| Formula | Space group | Functional | Formation energy [eV/atom] | observed |
|---|---|---|---|---|
| Hf2B2C | R-3m | r²SCAN | -1.04 | - |
| monoclinic InVO4 | C2/m | r²SCAN | -2.26 | - |
| GeSi3O8 | C2 | r²SCAN | -2.69 | - |
| HfNF | C2221 | r²SCAN | -2.88 | - |
| Li4TeO5 | I4/m | r²SCAN | -1.90 | - |
| RaLaFe2O5 | P4/mmm | r²SCAN+U | -2.53 | - |
| CsPaN2 | I-42d | r²SCAN | -1.06 | - |
| Ti2ReN | R-3m | r²SCAN | -1.09 | - |
| NbW9 | P4/mmm | r²SCAN | -0.02 | - |
| PbHfO4 | P2/c | r²SCAN | -2.36 | - |
| YGa2 | P6/mmm | r²SCAN | -0.77 | formation enthalpy = -204 kJ/mol, or -0.706 eV per atom (give or take 0.024, by direct synthesis calorimetry) |
| Mg4HgAl2Te8 | I-4m2 | r²SCAN+rVV10 | -0.73 | - |
| Sc3AlO | Pm-3m | r²SCAN | -1.56 | - |
| Ti4GeC5 | P3m1 | r²SCAN | -0.48 | - |
| TmNi2RuBe2 | Cmmm | r²SCAN | -0.45 | - |
| KY4CoNi2C9 | Pmn21 | GGA-PBEsol | -0.25 | - |
| Ta4NiAs | I422 | r²SCAN | -0.43 | - |
| Ta5(NH2)N8 | C2/m | r²SCAN | -1.09 | - |
| gallium phosphide | - | r²SCAN | -0.53 | formation enthalpy = -103.2 kJ/mol (298 K, tin solution calorimetry) |
| HoZrPt | P-62m | r²SCAN | -0.94 | - |
| Zr6Re6AlSi5 | P-62m | r²SCAN | -0.76 | - |
| VW3C4 | P63/mmc | r²SCAN | -0.23 | - |
| PrIr4Ga | Pmma | r²SCAN | -0.56 | - |
| ordered W0.25Mo0.75Si2 | P4/mmm | r²SCAN | -0.43 | - |